DFT results

GGA-PBEsol gives Pd8B3C (space group P422) a near-Fermi-level density of states (DOS, window half-width ≈ 0.4 eV) of 0.389 states/eV per atom. HISS predicts that Cu2HfRh4Zr5 (space group I4mm) ((110) plane strained biaxially by +3%) has a near-Fermi-level density of states (DOS, window half-width ≈ 0.4 eV) of 0.564 states/eV per atom, a strain-induced change in total energy of 7.096 meV/atom and a mean in-plane normal stress in the tension-positive convention of 2.474 GPa. GGA-PBEsol gives Se2Ti (space group Pbcn) a near-Fermi-level density of states (DOS, window half-width ≈ 0.4 eV) of 0.417 states/eV per atom. HSE06 gives Sc3N2 (space group C2/m) a near-Fermi-level density of states (DOS, window half-width ≈ 0.4 eV) of 0.278 states/eV per atom. rev-vdW-DF2 predicts that NbReMo2Se8 (space group Pmm2) has a near-Fermi-level density of states (DOS, window half-width ≈ 0.4 eV) of 0.444 states/eV per atom. GGA-PBEsol gives CoRh3As4 (space group Pm) a near-Fermi-level density of states (DOS, window half-width ≈ 0.4 eV) of 0.501 states/eV per atom, an isotropic shear modulus μ (Hill approximation) of 71.55 GPa, a Hill-averaged Young's modulus of 189.6 GPa, a highest phonon frequency at q = 0 for the cell used in the calculation of 289.0 cm⁻¹, an energy of mixing ΔE_mix (reference states: RhAs and CoAs, both in space group Pnma) of 16.66 meV/atom and a VRH Poisson's ratio of 0.325. HSE06 gives Pt8Zr (space group I4/mmm) a near-Fermi-level density of states (DOS, window half-width ≈ 0.4 eV) of 0.671 states/eV per atom. r2SCAN+SOC gives RuTa3 (space group P4/mmm) a near-Fermi-level density of states (DOS, window half-width ≈ 0.4 eV) of 0.497 states/eV per atom. LDA gives CrHf4N4TiZr2 (space group Imm2) a near-Fermi-level density of states (DOS, window half-width ≈ 0.4 eV) of 0.635 states/eV per atom and a largest on-site spin moment of 0.002 Bohr magnetons. optB86b-vdW predicts that HfNbSe8Zr2 (space group C2/m) (+2% biaxial strain parallel to (100), zero out-of-plane strain) has a near-Fermi-level density of states (DOS, window half-width ≈ 0.4 eV) of 0.380 states/eV per atom. r²SCAN gives In7AsSb6 (space group R3m) a near-Fermi-level density of states (DOS, window half-width ≈ 0.4 eV) of 0.059 states/eV per atom. r2SCAN-L gives GaMn2Si (space group Cmmm) a near-Fermi-level density of states (DOS, window half-width ≈ 0.4 eV) of 0.548 states/eV per atom, a spin polarisation of the electronic states near the Fermi level of -42.29 % and a largest on-site spin moment of 2.177 Bohr magnetons. r²SCAN predicts that LaPbZr (space group P4/nmm) has a near-Fermi-level density of states (DOS, window half-width ≈ 0.4 eV) of 1.090 states/eV per atom and a highest phonon frequency at q = 0 for the cell used in the calculation of 182.7 cm⁻¹. r2SCAN+D3(BJ)+SOC gives BaP2Ti (space group C2/m) a near-Fermi-level density of states (DOS, window half-width ≈ 0.4 eV) of 0.266 states/eV per atom. MS2 gives C2Ir (space group Immm) a near-Fermi-level density of states (DOS, window half-width ≈ 0.4 eV) of 0.348 states/eV per atom. HISS gives Te3Ti (space group P21/m) a near-Fermi-level density of states (DOS, window half-width ≈ 0.4 eV) of 0.239 states/eV per atom. HSE06 predicts that VSn (space group I4/mmm) has a near-Fermi-level density of states (DOS, window half-width ≈ 0.4 eV) of 0.466 states/eV per atom. HSE06 gives Li3Hf2ZrSe6 (space group P-31m) a near-Fermi-level density of states (DOS, window half-width ≈ 0.4 eV) of 0.322 states/eV per atom, an isotropic shear modulus μ (Hill approximation) of 39.11 GPa, a Hill-averaged Young's modulus of 95.61 GPa, a highest phonon frequency at q = 0 for the cell used in the calculation of 316.2 cm⁻¹, an energy of mixing ΔE_mix (reference states: LiZrSe2 and LiHfSe2, both in space group P-3m1) of -2.047 meV/atom and a VRH Poisson's ratio of 0.222. r²SCAN predicts that AgAuAl2 (space group P4mm) has a near-Fermi-level density of states (DOS, window half-width ≈ 0.4 eV) of 0.255 states/eV per atom and a highest phonon frequency at q = 0 for the cell used in the calculation of 315.7 cm⁻¹. LAK gives CdInSc2 (space group C2/m) a near-Fermi-level density of states (DOS, window half-width ≈ 0.4 eV) of 0.680 states/eV per atom. GGA-PBEsol gives Co2NbTi8V (space group I4/mmm) ((001) plane strained biaxially by +1%) a near-Fermi-level density of states (DOS, window half-width ≈ 0.4 eV) of 1.565 states/eV per atom and a mean in-plane normal stress in the tension-positive convention of 1.801 GPa. As measured, unstrained B2Mn (P6/mmm) has an ordered moment of 2.6 μB (powder, for Mn, neutron diffraction). LDA gives AlB2-type B2Mn (+3.38% shear deformation between [0001] and [11-20]) a near-Fermi-level density of states (DOS, window half-width ≈ 0.4 eV) of 0.329 states/eV per atom and a largest on-site spin moment of 2.177 Bohr magnetons. r2SCAN+SOC predicts that Al3Hf2Mn2 (space group P6/mmm) (remark: not the ground state) has a near-Fermi-level density of states (DOS, window half-width ≈ 0.4 eV) of 0.672 states/eV per atom, a largest on-site spin moment of 3.726 Bohr magnetons and a largest orbital moment magnitude on any atom of 0.042 Bohr magnetons. HSE06 predicts that Ru6Si4Zr (space group P-6m2) has a near-Fermi-level density of states (DOS, window half-width ≈ 0.4 eV) of 0.495 states/eV per atom.